[PBEsol] O1 Pb6 (space group P-31c, #163), ε_biax = -3% in the (0001) plane: atomic volume = 26 A^3/atom
[PET-OMat-S (machine-learned potential)] FeCo2Pd (space group C2/m): atomic volume = 13 A^3/atom
[Vashishta (force field)] high quartz (SiO2), ε_[1-100] = +2.4%, uniaxial: atomic volume = 13 A^3/atom; vs experiment: unstrained SiO2 (P6222): volume = 13.23 Å³/atom (diffraction)
[MACE-MPA-0+D3(BJ) (machine-learned potential)] Mo1 Se2 Te2 W1 (space group P-6m2, #187), ε_biax = -0.5% in the (0001) plane: atomic volume = 22 A^3/atom
[MACE-MPA-0 (machine-learned potential)] Al1 Ga1 In2 N4 (space group Pm, #6): atomic volume = 13 A^3/atom
[PBE] AuCu3-type YIn3: atomic volume = 25 A^3/atom; vs experiment: volume = 24.33 Å³/atom (diffraction)
[MACE-MPA-0+D3(BJ) (machine-learned potential)] SnGe4SiN8 (space group Pm), -0.8% uniaxial strain along [100]: atomic volume = 13 A^3/atom
[vdW-DF] Ge3 Ni2 Pd1 Ta1 Ti2 (space group Amm2, #38), ε_biax = -0.75% in the (001) plane: atomic volume = 15 A^3/atom
[SCAN] cubic ReO3 (space group Pm-3m, #221), pressurized to 5 GPa: atomic volume = 13 A^3/atom; vs experiment: ReO3 (Pm-3m) at ambient pressure: volume = 13.02 Å³/atom (diffraction)
[LDA] P1 Ti1 (space group P-6m2, #187): atomic volume = 15 A^3/atom
[SevenNet-l3i5 (machine-learned potential)] Be2Si (space group Fm-3m), +0.5% biaxial strain in the (001) plane: atomic volume = 12 A^3/atom
[PET-MAD-S 1.6 (machine-learned potential)] Zr2CN (space group P4/mmm): atomic volume = 13 A^3/atom
[PBEsol] HfZr2SnS8 (space group I-4), at 1 GPa: atomic volume = 20 A^3/atom
[PET-OMat-S (machine-learned potential)] cubic perovskite LaAlO3, ε_[001] = -3%, uniaxial: atomic volume = 11 A^3/atom; vs experiment: unstrained LaAlO3 (Pm-3m): volume = 11.08 Å³/atom (diffraction)
[PBE] Al5 Mn4 Pt3 Sm2 (space group Cmcm, #63): atomic volume = 17 A^3/atom
[PET-OMAD-S (machine-learned potential)] ordered Sn0.25Si0.25Ge0.5 (space group R3m, #160), ε_biax = +1% in the (0001) plane: atomic volume = 25 A^3/atom
[LDA] Al1 Ge1 Zn1 (space group P4mm, #99): atomic volume = 17 A^3/atom
[PBEsol] Ge1 Si12 Sn1 (space group R3m, #160): atomic volume = 21 A^3/atom
[PBEsol] Nb1 O4 Zr1 (space group P-4m2, #115), ε_biax = +2.4% in the (001) plane: atomic volume = 11 A^3/atom
[PET-MAD-S 1.6 (machine-learned potential)] Ca2 N2 Zn1 (space group I4/mmm, #139): atomic volume = 16 A^3/atom; vs experiment: volume = 16.26 Å³/atom (diffraction)
[PBE] B2 AuZn, ε_biax = -1% in the (001) plane: atomic volume = 16 A^3/atom; vs experiment: unstrained AuZn (Pm-3m): volume = 15.48 Å³/atom (diffraction)
[r2SCAN+D3(BJ)] Pt1 S4 Ta1 (space group P2/m, #10), pressurized to 1 GPa: atomic volume = 19 A^3/atom
[SevenNet-l3i5 (machine-learned potential)] Au1 Ni1 Sn8 (space group C222, #21): atomic volume = 25 A^3/atom
[PBEsol] Fe4 Mn1 (space group Fmmm, #69): atomic volume = 11 A^3/atom
[PBE] O1 Zr3 (space group R-3c, #167), ε_[0001] = +1.5%, uniaxial: atomic volume = 18 A^3/atom; vs experiment: unstrained O1 Zr3 (R-3c): volume = 17.83 Å³/atom (diffraction)
[PBEsol] Al4 Na1 Zr1 (space group Pm, #6): atomic volume = 19 A^3/atom
[PBE+D3(BJ)] HfSSe (space group P3m1), P3m1 order with 50% unlike pairs: atomic volume = 23 A^3/atom
[PBE+U] Gd1 Ge1 Pt3 (space group P4/nmm, #129): atomic volume = 19 A^3/atom
[r²SCAN] Cd1 Sb1 (space group Fm-3m, #225): atomic volume = 27 A^3/atom; vs experiment: Cd1 Sb1 (Pbca): volume = 28.46 Å³/atom (diffraction)
[MACE-MPA-0 (machine-learned potential)] Ba2 Bi1 O6 Ta1 (space group P4/mmm, #123): atomic volume = 16 A^3/atom
[PBE] silver subfluoride (Ag2F): atomic volume = 16 A^3/atom; vs experiment: volume = 14.56 Å³/atom (diffraction)
[PET-OMat-S (machine-learned potential)] B3 AgCl: atomic volume = 28 A^3/atom; vs experiment: AgCl (Fm-3m): volume = 21.33 Å³/atom (diffraction)